Compound & Symmetry & Case & Method & Remark & Result & observed \\
\hline
Ti3Rh6Fe2Ni & C2/m & - & DFT-r2SCAN & - & DOS near E$_{F}$ (about ±0.4 eV) 0.584 states/eV per atom; spin polarization near the Fermi level -44.55 %; maximum local spin moment 3.358 μB & - \\
α-CF$_{4}$ & - & at 0.5 GPa & HSE06+D3 & - & V/N 12.5 Å3/atom & CF4 (C2/c) at ambient pressure: volume = 13.32 Å³/atom (diffraction) \\
trigonal Mn$_{6}$CO$_{2}$ & P$\bar{3}$1m & at 10 GPa & DFT-PBEsol & - & aggregate shear-wave velocity V$_{S}$ 3.327 km s⁻¹; θ$_{D}$ from the mean sound velocity 526.0 K & - \\
trigonal MnN$_{2}$S$_{2}$ & P$\bar{3}$m1 & - & rSCAN & - & net spin moment 0.60 μB/atom & - \\
orthorhombic W$_{2}$TaB$_{4}$ & Immm & +3.38% [100]/[010] shear strain & DFT (LDA) & - & DOS near E$_{F}$ (about ±0.2 eV) 0.301 states/eV per atom; strain energy 9.485 meV atom⁻¹; τ$_{shear}$ 9.399 GPa & - \\
orthorhombic Zn$_{3}$Hg$_{2}$PbSe$_{6}$ & Pmm2 & - & DFT-r2SCAN & - & V/N 27.3 Å3/atom & - \\
tetragonal PbTe$_{2}$ & I4/mcm & - & DFT-r2SCAN & - & C33 54.73 GPa; C44 19.86 GPa; Hill-averaged Poisson ratio 0.329; polycrystalline longitudinal sound velocity 2.852 km s⁻¹; aggregate shear-wave velocity V$_{S}$ 1.440 km s⁻¹; θ$_{D}$ from the mean sound velocity 149.0 K & - \\
FeCu2 & Fmmm & -0.75% biaxial strain in the (001) plane & EAM (force field) & not the ground state & strain energy 0.423 meV atom⁻¹; average in-plane stress (σ$_{xx}$ + σ$_{yy}$)/2 (tensile > 0) -0.786 GPa & - \\
tetragonal In$_{3}$CuSb$_{2}$S$_{2}$ & P$\bar{4}$m2 & - & DFT-HSE06 & - & calculated smallest direct gap 0.202 eV & - \\
Mn3Pt4In & I4/mmm & - & PBEsol+DMFT & not the ground state & calculated band gap E$_{g}$ 0.00 eV & - \\
monoclinic C$_{2}$H$_{8}$N$_{2}$ & P2$_{1}$/c & at 4 GPa & TASK & - & electron effective mass 0.60 mₑ & - \\
Ti2Hf2O7 & C2/m & - & DFT-HSE06 & - & net spin moment 0.18 μB/atom & - \\
rhombohedral In$_{3}$YB$_{4}$O$_{12}$ & R32 & at 16 GPa & DFT-HSE06 & - & lattice parameter along the a axis 9.683 Å; cell length c 7.609 Å; volumetric mass density 5.391 g/cm3; mean nearest-neighbour (NN) spacing 1.504 Å; average In-site bond length (6 nearest neighbors) 2.089 Å & - \\
rhombohedral SnZrNi$_{2}$O$_{6}$ & R3 & AFM, alternating (0001) planes & DFT-PBEsol & - & V/N 10.9 Å3/atom & - \\
Ta2Nb2C5 & Cm & -2.4% biaxial strain in the (001) plane & DFT-PBEsol & - & DOS near E$_{F}$ (about ±0.2 eV) 0.391 states/eV per atom; strain energy 26.89 meV atom⁻¹; average in-plane stress (σ$_{xx}$ + σ$_{yy}$)/2 (tensile > 0) -15.15 GPa & - \\
monoclinic BiYO$_{2}$Te & P2$_{1}$/m & - & WC & doubtful: it includes the strain energy of another functional's geometry & formation energy per atom -1.94 eV atom⁻¹ & - \\
cubic NiLuLiSi & F$\bar{4}$3m & - & DFT-r2SCAN & - & volumetric mass density 7.902 g/cm3; mean nearest-neighbour (NN) spacing 2.637 Å; lattice parameter along the a axis 6.090 Å; average Lu-site bond length (8 nearest neighbors) 2.637 Å & - \\
ZrNbGaC & P3m1 & P3m1 order with 33% unlike pairs & DFT-r2SCAN & - & volumetric mass density 7.090 g/cm3; mean nearest-neighbour (NN) spacing 2.391 Å; lattice parameter along the a axis 3.214 Å; cell length c 27.84 Å & - \\
tetragonal Mg$_{2}$Ge$_{5}$ZnO$_{8}$ & P4mm & at 2 GPa & B3LYP & - & calculated smallest direct gap 2.441 eV; median energy of optical excitations 7.454 eV & - \\
BaSrZr2O6 & Imm2 & +2% uniaxial strain along [100], other dimensions held & rSCAN & doubtful & direction-averaged hole mass m$_{h}$ (harmonic mean) 2.415 mₑ & - \\
hexagonal GaV$_{2}$B & P6$_{3}$/mmc & - & MACE-MPA-0 (machine-learned potential) & - & bulk modulus 164 GPa & - \\
tetragonal MoZr$_{2}$Hg & P4/mmm & - & AM05 & - & DOS near E$_{F}$ (about ±0.2 eV) 0.811 states/eV per atom; average band velocity magnitude at E$_{F}$ 3.718 10⁵ m/s & - \\
Sn2SeTe & Cm & +1% uniaxial strain along [100], other dimensions held & B3LYP & - & calculated smallest direct gap 1.606 eV & - \\
monoclinic Nb$_{3}$Co$_{2}$Ge$_{4}$ & C2/m & in the unit cell of Co$_{2}$Hf$_{3}$Ge$_{4}$ & DFT-PBEsol & - & net spin moment 0.11 μB/atom & - \\
rhombohedral ZnCd$_{7}$SeTe$_{7}$ & R3m & - & DFT-r2SCAN & - & lattice parameter along the a axis 4.559 Å; cell length c 89.56 Å; volumetric mass density 5.638 g/cm3; mean nearest-neighbour (NN) spacing 2.768 Å & - \\
trigonal Mo$_{2}$TiSSe$_{5}$ & P3m1 & - & DFT (LDA) & doubtful: it includes the strain energy of another functional's geometry & formation energy per atom -0.73 eV atom⁻¹ & - \\
trigonal Ga$_{4}$B$_{2}$P$_{5}$Sb & P3m1 & - & PET-OMat-S (machine-learned potential) & - & lowest optical-branch frequency at the BZ center (negative for an imaginary mode) 31.63 cm^-1 & - \\
monoclinic Sn$_{4}$Ga$_{3}$AlS$_{4}$ & Pm & - & r2SCAN+rVV10 & - & DOS near E$_{F}$ (about ±0.4 eV) 0.281 states/eV per atom & - \\
monoclinic Sb$_{2}$B$_{2}$PAs$_{3}$ & Cm & - & DFT-r2SCAN & - & average Sb-site bond length (4 nearest neighbors) 2.952 Å & - \\
WRh2Al3 & P4/mmm & - & DFT-r2SCAN & - & DOS near E$_{F}$ (about ±0.2 eV) 0.549 states/eV per atom & - \\
CF5NS2 & P-1 & - & DFT (LDA) & - & electron effective mass 4.96 mₑ & - \\
tetragonal CdS & I$\bar{4}$m2 & in the unit cell of MnS & r2SCAN+SOC & - & electron effective mass 0.17 mₑ & unstrained CdS (phase not stated): electron mass = 0.2 m_e (isotropic) \\